| Crystal | Symmetry | Theory | Result | measured |
|---|---|---|---|---|
| Ca4AlAs | P4/mmm, no. 123 | r²SCAN | cell volume per atom 32.2 Å^3/atom | - |
| potassium lutetium sulfide | P-3m1, no. 164 | PBEsol+D3(BJ) | calculated Eg 2.30 eV | KLuS2 (R-3m): optical gap = 4.03 eV (at room temperature, by photoluminescence excitation, on Eu-doped single-crystalline platelets) |